First-principles data

Within PBE, trigonal Sr2GeMnO6 [No. 164] (at 1.5 GPa) (remark: not the ground state) is found to have a largest spin moment on one atom of 2.681 μB.

Within PET-OMat-S (machine-learned potential), tetragonal MgCr2O4 (magnesium chromite) [No. 141] (+1% biaxial strain in the (001) plane) is found to have a volume of 11.0 Å³/atom. In the lab, unstrained MgCr2O4 (I41/amd) shows a volume of 10.31 Å³/atom (diffraction).

An isolated sheet of WMoS2Te2 (+4.8% biaxial strain in its plane) was studied in PBEsol, where its calculated smallest direct gap equals 0.935 eV.

rhombohedral Y2PbSnO6 [No. 148] was studied in PBEsol, where its volume equals 15.3 Å³/atom.

Within PBE+U, orthorhombic MnNiPt2O6 [No. 55] is found to have a net magnetic moment of 0.00 μB/atom.

C15 CaAl2 was studied in PBEsol, where its density of states within about 0.2 eV of the Fermi level equals 0.455 states/eV per atom and its melting point equals 1435 K. In the lab, it shows a melting point of 1352 K.

NbZr2O6 [P-3m1] (+3.6% biaxial strain in the (0001) plane, other dimensions held) was studied in WC, where its energy relative to the unstrained cell equals 45.42 meV/atom and its mean in-plane stress, positive in tension equals 17.29 GPa.

Within PBEsol, InAlSb2 [R3m] is found to have a volume of 31.9 Å³/atom.

Within r2SCAN, an isolated sheet of Bi2SeTe2 (remark: without LO-TO splitting) is found to have a highest zone-center phonon frequency of 161 cm-1.

Within PBEsol, NaCl-type yttrium arsenide is found to have a density of 5.722 g/cm³, a mean distance to the nearest neighbour of 2.875 Å, a lattice constant a of 5.751 Å and a mean distance from the As site to its 6 nearest neighbours of 2.875 Å. As measured, it has a density of 5.59 g/cm³ (cubic) and a = 5.786 Å (NaCl type).

Within LDA, CuPt-ordered In0.5Ga0.5Sb is found to have a formation energy of -0.10 eV/atom.

Within MACE-MPA-0 (machine-learned potential), Ba2Ti2O5S [Pmm2] is found to have a lowest optical phonon at the zone centre (negative if imaginary) of -316.6 cm⁻¹.

Within LDA, tetragonal GeSi11 [No. 115] (+1.2% biaxial strain in the (001) plane) is found to have a calculated smallest direct gap of 0.400 eV.

Within GFN1-xTB (tight binding), γ-CuBr [F-43m] is found to have a mean electron effective mass of 0.32 m_e. As measured, it has an electron mass of 0.21 m_e (quoted handbook value).

trigonal MgSiN2 (magnesium silicon nitride) [No. 156] was studied in HSEsol, where its calculated band gap equals 2.73 eV. In experiments on MgSiN2 (Pna21), the band gap is 5.6 eV (X-ray emission and absorption).

AgNiCu2 [P4mm] was studied in SevenNet-l3i5 (machine-learned potential) (remark: without LO-TO splitting), where its highest zone-center phonon frequency equals 240 cm-1.